{"compound": "CdSe", "space_group": "P63/mmc", "system": "started as NiAs type", "method": "SCAN+rVV10", "mean atomic volume [Å3/atom]": 23.0, "observed": "CdSe (P63mc): volume = 28.05 Å³/atom (diffraction)"}
{"compound": "Ba₂SrSn₂O₇", "space_group": "I4/mmm", "system": "at 5 GPa", "method": "HSE06", "computed minimum direct band gap [eV]": 4.561}
{"compound": "Sc₂MnNi", "space_group": "P4/mmm", "method": "r2SCAN", "N(E) within ~0.2 eV of EF [states/eV per atom]": 0.914, "Fermi velocity averaged over the Fermi surface [10⁵ m/s]": 3.510, "spin polarization P close to the Fermi level [%]": -27.77, "largest on-site spin moment [μ_B]": 3.816}
{"compound": "Ru₆Al₄SiGe", "space_group": "C2/m", "system": "uniaxial strain ε = +1% along [100]", "method": "TPSS", "reflectivity R(λ = 589 nm) [%]": 31.62, "refractive index at a wavelength of 589 nm": 2.825, "Im(ñ) at 589 nm": 1.376, "refractive index at a wavelength of 193 nm": 2.851, "Im(ñ) at 193 nm": 1.659}
{"compound": "SnSi₇C₈", "space_group": "R3m", "system": "(0001)-plane biaxial strain: +2%", "method": "PBEsol", "remark": "doubtful: two programs disagree under PBEsol", "CBM effective mass [m_0]": 0.50}
{"compound": "h-BN", "space_group": "P6₃/mmc", "system": "under uniaxial strain of -3.6% in the [11̄00] direction, other dimensions fixed", "method": "rev-vdW-DF2", "E_strained − E_unstrained [meV atom⁻¹]": 33.97, "uniaxial normal stress (compression negative) [GPa]": -34.46}
{"compound": "V2MoO8", "space_group": "Cmm2", "system": "-0.75% uniaxial strain along [100]", "method": "r2SCAN", "mean atomic volume [Å3/atom]": 13.0, "observed": "unstrained V2MoO8 (Cmm2): volume = 13.18 Å³/atom (diffraction)"}
{"compound": "WTiS₂Se₂", "space_group": "P6̄m2", "method": "GFN1-xTB (tight binding)", "remark": "doubtful: it relaxed to a cell whose proportions differ from the given one's by over 8%", "N(E) within ~0.2 eV of EF [states/eV per atom]": 0.789}
{"compound": "ScPdNS", "space_group": "P4/mmm", "method": "PBEsol", "elastic modulus C13 [GPa]": 68.08, "elastic modulus C33 [GPa]": 258.2, "elastic modulus C44 [GPa]": 24.49, "polycrystalline Poisson's ratio ν (Hill average)": 0.334}
{"compound": "PdPtB", "space_group": "P2/m", "system": "(001)-plane biaxial strain: +2.25%", "method": "OFR2", "N(E) within ~0.2 eV of EF [states/eV per atom]": 0.293}
{"compound": "SiSn", "space_group": "P6₃mc", "system": "(0001) biaxial strain, ε∥ = +3%, ε⊥ = 0", "method": "GFN1-xTB (tight binding)", "remark": "without LO-TO splitting", "highest-frequency Γ mode without LO–TO splitting [cm^-1]": 331}
{"compound": "TaMo₂Se₆", "space_group": "Cm", "system": "(001)-plane biaxial strain: -1.6%", "method": "r2SCAN+D3(BJ)", "longest Se–neighbour distance in the first coordination sphere [Å]": 2.569, "εzz (z normal to the (001) plane) [%]": 0.856}
{"compound": "Pt₅Pd₂Zn", "space_group": "I4/mmm", "system": "(100)-plane biaxial strain: +1.2%", "method": "PET-OMAD-S (machine-learned potential)", "mean atomic volume [Å3/atom]": 14.7}
{"compound": "Ba₄Zr₃TiO₁₂", "space_group": "P4/mmm", "system": "at 6 GPa", "method": "r2SCAN", "remark": "doubtful", "hole conductivity effective mass (directional harmonic mean) [m_0]": 1.440}
{"compound": "C4H12CuN2O4", "space_group": "P21/c", "system": "at 1 GPa", "method": "r2SCAN+D3(BJ)", "remark": "doubtful: two programs disagree under rVV10", "hole conductivity effective mass (directional harmonic mean) [m_0]": 4.813}
{"compound": "Hf2CoN2", "space_group": "I4/mmm", "method": "PBEsol+DMFT", "maximum dynamically screened moment of a d shell in the paramagnetic state [μ_B]": 0.388, "max. instantaneous d moment [μ_B]": 1.406, "m*/m_band": 1.736}
{"compound": "MgInSnPb", "space_group": "P4mm", "method": "r2SCAN", "mean atomic volume [Å3/atom]": 26.4}
{"compound": "Pd₅GaP", "space_group": "P4/mmm", "method": "HSEsol", "N(E) within ~0.2 eV of EF [states/eV per atom]": 0.092}
{"compound": "Zr₃NbGa₂C₂", "space_group": "P3̄m1", "system": "P3̄m1 ordered phase, 17% dissimilar pairs", "method": "MACE-MPA-0 (machine-learned potential)", "K0 [GPa]": 126}
{"compound": "PbSiO₃", "space_group": "Pmmn", "system": "constrained to the PbCO₃ lattice", "method": "SCAN", "CBM effective mass [m_0]": 0.94}
{"compound": "RbIrS₂", "space_group": "P3̄m1", "method": "HSE06", "ΔEf [eV/atom]": -0.83}
{"compound": "RbAu3S2", "space_group": "C2/m", "method": "SCAN", "mean atomic volume [Å3/atom]": 27.6}
{"compound": "LaNiRuGe2", "space_group": "I-4m2", "method": "HSE12", "mean atomic volume [Å3/atom]": 17.8}
{"compound": "TaNb5P6", "space_group": "Amm2", "method": "SCAN", "N(E) within ~0.4 eV of EF [states/eV per atom]": 0.294}